DFT results

[SevenNet-l3i5 (machine-learned potential)] ScY3Sr2O8 [#31]: energy of mixing from SrY2O4 and SrSc2O4 in the Pnma structure = 8.269 meV/atom
[rVV10] Ge2Y2S5 [#164]: hole mass (harmonic mean over directions) = 0.717 m_e, shear modulus (Hill average) = 21.24 GPa, Young's modulus (Hill average) = 54.72 GPa, elastic constant C11 = 101.5 GPa, elastic constant C12 = 28.77 GPa
[HISS] AlCo2La2 [#71]: density of states within about 0.2 eV of the Fermi level = 0.567 states/eV per atom
[SevenNet-0 (machine-learned potential)] MgCaSi2N4 [#82]: energy of formation = -1.18 eV per atom
[r2SCAN+D3(BJ)] PtSnS2Te2 [#10], -3.6% [100] uniaxial strain: longest distance from Te to its first shell of neighbours = 2.849 Å, mean transverse strain = 0.599 %
[HSE06 hybrid DFT] Si2N2O [#36]: calculated band gap = 6.58 eV
[HSE06 hybrid DFT] Cu2AgFrSe2 [#12], (010) in-plane biaxial strain of -1%: calculated band gap = 2.71 eV
[B1WC] PbCdSSe [#187], fixed MgPbSSe cell: calculated smallest direct gap = 1.353 eV
[HSE06 hybrid DFT] monoclinic WO3 [#14], +1% [010] uniaxial strain (remark: doubtful: the cells may differ in a second way, such as a distortion that only some of them made, so their differences needn't come from the stated change): calculated smallest direct gap = 2.594 eV, energy relative to the unstrained cell = -1.156 meV/atom, uniaxial stress, positive in tension = -1.039 GPa [experiment: unstrained WO3 (P21/c): smallest direct gap = 3.5 eV (direct optical gap, photoelectrochemical)]
[DFT (PBEsol)] SnCaSr2Te3Se [#6] (remark: doubtful): mean electron mass = 0.39 electron masses
[HSE06 hybrid DFT] CdMg3SSeTe2 [#8], P = 1 GPa: calculated band gap = 2.42 eV
[PET-OMat-S (machine-learned potential)] Sn2CuSb [#166]: shear modulus (Hill average) = 16.35 GPa, Young's modulus (Hill average) = 44.70 GPa, elastic constant C11 = 83.65 GPa, elastic constant C12 = 43.89 GPa, elastic constant C13 = 45.28 GPa, elastic constant C33 = 69.98 GPa
[HSE06 hybrid DFT] Li2ClI [#122], (001) plane strained biaxially by +3%, remaining dimensions unchanged: calculated smallest direct gap = 5.322 eV
[DFT (PBEsol)] PdCaSi [#129]: elastic constant C33 = 109.8 GPa, elastic constant C44 = 37.50 GPa, Drude plasma energy (mean over directions) = 4.532 eV, Drude plasma energy (in the basal plane) = 5.130 eV, Drude plasma energy (along c) = 2.997 eV, resistivity times mean free path, ρλ (mean over directions) = 12.61 10⁻¹⁶ Ω m²
[PET-OMat-S (machine-learned potential)] GaInSc2N4 [#8]: volume = 11.6 Å³ per atom
[r2SCAN meta-GGA] Ca2Sr2BaO5 [#12]: calculated smallest direct gap = 3.523 eV
[HSE06 hybrid DFT] hexagonal FeGe: calculated band gap = 0.00 eV [experiment: band gap = 0 eV (hexagonal kagome (CoSn type), metallic, no gap)]
[PET-OMat-S+D3(BJ) (machine-learned potential)] Mg5SrP4 [#164]: lowest optical phonon at the zone centre (negative if imaginary) = 89.44 cm⁻¹, mean lattice thermal conductivity at 300 K = 2.829 W/(m K), lattice thermal conductivity across the c axis at 300 K = 2.956 W/(m K), lattice thermal conductivity along the c axis at 300 K = 2.575 W/(m K), mean lattice thermal conductivity at 300 K with a single isotope of each element = 2.855 W/(m K)
[BEEF-vdW] ZnTe [#181], (11-20) plane strained biaxially by +2.4%, remaining dimensions unchanged (remark: doubtful: the gap is so narrow that the bands may be crossed or inverted): calculated band gap = 0.07 eV [experiment: unstrained ZnTe (phase not stated): band gap = 2.26 eV (300 K, direct; zincblende and wurtzite not distinguished)]
[HSE06 hybrid DFT] AlTa5 [#65]: elastic Debye temperature = 260.4 K
[HSE06 hybrid DFT] PdSrTe [#109]: calculated band gap = 0.64 eV
[DFT (PBEsol)] Sn2Sc6C [#225]: bulk modulus = 82 GPa
[PET-OMat-S+D3(BJ) (machine-learned potential)] Mg2Cd3Se5 [I-4m2]: volume = 27.5 Å³ per atom
[SCAN+rVV10] AlZn2Sr2 [#71]: density of states within about 0.2 eV of the Fermi level = 0.554 states/eV per atom